Computed values

RbBe2BO3F2 (space group R32, no. 155) | LAK | calculated largest energy gap near the Fermi level: 6.133 eV | calculated highest occupied to lowest unoccupied eigenvalue gap: 6.133 eV; vs measured: optical gap = 8.18 eV (UV absorption edge)
SnSiO4 (space group Cmmm, no. 65), point defect Ga_{Sn}, +2% biaxial strain in the (001) plane ({001} in the parent tetragonal cell), 1/4 doping | DFT-r2SCAN | calculated largest energy gap near the Fermi level: 2.881 eV | calculated highest occupied to lowest unoccupied eigenvalue gap: 0.000 eV
PtAs2 (space group P-3m1), neutral Pt vacancy, 27-atom cell | PBE+D3(BJ) | average outward displacement of the defect's nearest neighbors: 0.136 angstrom | displacement d_max of the most displaced host atom: 0.154 angstrom
Ga2AlAs2Sb (space group I-4m2, no. 119), (100) slab, 8.4 Å thin film | DFT-PBE | mean distance to the closest neighbouring atom: 2.512 angstrom | film thickness t from the outermost nuclear positions: 6.881 angstrom | minimum atomic pair distance r_min: 2.453 angstrom
Cd3ZnCl8 (space group C2/m, no. 12) | MACE-MPA-0+D3(BJ) (machine-learned potential) | volume: 24.0 Å³ per atom
KYCdN2 (space group P-4m2, no. 115) | MACE-MPA-0 (machine-learned potential) | bulk elastic modulus: 45 GPa
double perovskite Ba2ZnMoO6, point defect V_{Mo}[0], 40 atoms per supercell | DFT-r2SCAN | M_tot per cell: 2 Bohr magnetons | maximum site-projected spin moment: 0.208 Bohr magnetons
Hf2SnGeO8 (space group Immm, no. 71) | DFT-PBEsol | hole conductivity effective mass (directional harmonic mean): 1.637 m_0 | Hill shear modulus: 101.7 GPa | E_VRH: 263.6 GPa | maximum zone-centre phonon frequency ω_max of the modelled cell: 783.8 cm⁻¹ | ΔH_mix relative to HfGeO4 (Cmmm) and HfSnO4 (Cmmm): 3.934 meV per atom | ν (Hill average): 0.296
Na2MnCl4 (space group Pbam), (010) surface, 11.8 Å film | BLYP | VBM depth below vacuum: 4.99 eV
MoSeTe (space group P63mc, no. 186), point defect Bi_{Te}, 1 out of 8 | DFT (LDA) (remark: doubtful: it includes the strain energy of another functional's geometry) | ΔE_sub: 1.35 eV
TaNbC2 (space group C2/m), (100) surface, 11.1 Å film | DFT-PBEsol | mean distance to the closest neighbouring atom: 2.160 angstrom | film thickness t from the outermost nuclear positions: 9.020 angstrom | minimum atomic pair distance r_min: 2.081 angstrom
Sn2GeSiO8 (space group Cmm2, no. 35), point defect V_{O}[0] (site 4 of 4), 24 atoms per supercell | DFT-PBEsol | average outward displacement of the defect's nearest neighbors: -0.016 angstrom | displacement d_max of the most displaced host atom: 0.563 angstrom
LiC (space group Immm, no. 71), point defect H_{i}[0], biaxially strained by -1.2% in the (001) plane, supercell of 32 atoms, lithium-rich | DFT-r2SCAN (remark: doubtful: it includes the strain energy of another functional's geometry) | defect formation enthalpy ΔHf: 1.36 eV
Sc3InN4 (space group I4/mmm), (100) surface, 9.0 Å film | AM05 | VBM depth below vacuum: 3.70 eV
WMo (space group Cmmm, no. 65), (010) slab, 4.5 Å thin film | MACE-MPA-0 (machine-learned potential) | surface energy γ: 2.82 J m-2
molybdenum (Mo), film with its surfaces parallel to the (001) planes, ~8 Å thick | DFT-PBE | N(E) within ~0.2 eV of EF: 1.431 states/eV per atom
K2PdH4 (space group I4/mmm, no. 139) | DFT-r2SCAN | volume: 18.1 Å³ per atom
Mg4ZnO5 (space group I4/m, no. 87), point defect Li_{Zn}, 1 out of 4 | DFT-PBE (remark: doubtful: the moment doesn't fit the electron count, so bands are partly filled on this k-mesh) | calculated largest energy gap near the Fermi level: 3.581 eV | calculated highest occupied to lowest unoccupied eigenvalue gap: 0.000 eV
calcium monosilicide (CaSi), film with its surfaces parallel to the (001) planes, t ≈ 10 Å, outermost Ca atoms replaced with Ba | r2SCAN+D4 (remark: doubtful) | N(E) within ~0.2 eV of EF: 0.290 states/eV per atom
vacancy-ordered double perovskite cesium hafnium iodide | DFT-PBE | lattice parameter a: 12.00 angstrom; vs measured: a = 11.609 Å (crystal structure determination)
TlScS2 (space group P63/mmc, no. 194), point defect Sn_{Sc}, doped at 1 in 8, biaxially strained by +1% in the (0001) plane | DFT-r2SCAN (remark: doubtful: the moment doesn't fit the electron count, so bands are partly filled on this k-mesh) | M_tot per cell: 0.777 Bohr magnetons | maximum site-projected spin moment: 0.132 Bohr magnetons
HfSSe (space group P63mc, no. 186), 2D slab, 1 monolayer | PBE+D3(BJ) | mean distance to the closest neighbouring atom: 2.606 angstrom | out-of-plane distance between the outermost atoms: 3.254 angstrom | lattice parameter a: 3.574 angstrom
vacancy-ordered double perovskite rubidium hexachloropalladate, (111) slab, 5.7 Å thin film | SCAN | E_vac − E_CBM: 5.21 eV
IrCu4Al5 (space group P4/m), neutral Al vacancy (8-fold site), 30-atom cell | DFT-PBEsol | average outward displacement of the defect's nearest neighbors: -0.218 angstrom | displacement d_max of the most displaced host atom: 0.223 angstrom